Crystal	Space group	System	Method	Remark	Result	expt.
Al2(CN2)Br4	C2/m	-	r2SCAN+D4	-	calculated band-gap energy 3.40 eV	-
BePdS2	P42/mmc	-	HSE	-	calculated band-gap energy 1.69 eV	-
Cs2MgSiO4	F-43m	temperature: 300	PET-OMAD, anharmonic (SCPH), static frequency at 300 K (on a structure that the potential relaxed and DFT didn't)	-	static-limit frequency of the softest q = 0 optical phonon at 300 K from SCPH with a machine-learned force field -14 cm-1	-
PbThI6	R3	-	rev-vdW-DF2	-	energy relative to competing phases 11 meV atom⁻¹	-
Cs2SBr4	P4/mmm	-	r2SCAN+rVV10 with independent particles and HSE06's gap, where absorption reaches 1 per μm	0.93 eV above the gap	absorption onset (α = 1 μm⁻¹) 3.73 eV	-
Cs2LiGaAs2	Pmm2	-	r²SCAN	-	magnetization M 0.00 μB/atom	-
HfAlB4	P6/mmm	-	r²SCAN	-	magnetization M 0.00 μB/atom	-
LiPbO(OH)	Pmn21	-	r²SCAN	-	magnetization M 0.00 μB/atom	-
Ge2SiH	P-1	-	r2SCAN+rVV10	-	electron density-of-states effective mass 0.68 m_e; m*_e along the lightest axis 0.18 m_e; effective electron mass m_n* in the direction of largest mass 4.63 m_e; splitting between the lowest and next conduction bands at the conduction band minimum 0.06 eV; hole DOS mass 0.86 m_e; hole effective mass in the lightest direction 0.31 m_e	-
TlI3	R-3m	-	HSE	-	calculated smallest direct gap 1.91 eV	-
1T-HfTe2	P-3m1	-	r2SCAN with spin-orbit coupling	-	E_inv (r2SCAN, negative for inverted bands) 0.31 eV	-
LaAuO3	Pnma	-	r²SCAN	-	energy relative to competing phases 96 meV atom⁻¹	-
Zn2ScSbO6	R3	-	r²SCAN	-	hydrostatic piezoelectric strain constant 3.9 pC/N; lowest eigenvalue of the piezoelectric strain tensor d_3jk (field along polar axis 3) -1.4 pC/N; max. piezoelectric shear coefficient d_shear 6.1 pC/N; largest squared coupling factor of the thickness-shear mode 2.0 %	-
K2Cd(TeO3)2	R-3m	-	r²SCAN	-	ρ 4.57 g/cm3; atomization energy per atom 3.65 eV/atom	-
GeP4Br4	F-43m	-	the Bethe-Salpeter equation (on r2SCAN's bands)	-	BSE binding energy of the lowest singlet exciton 0.681 eV; singlet–triplet exchange splitting of the lowest exciton 42.8 meV	-
V2O5	C2	-	r2SCAN+rVV10	without LO-TO splitting	ω_max(Γ) 1048 cm-1	V2O5 (layered V2O5 (PDF 41-1426), Pmmn): highest zone-centre phonon 996 cm⁻¹ (powder, operando Raman spectroscopy)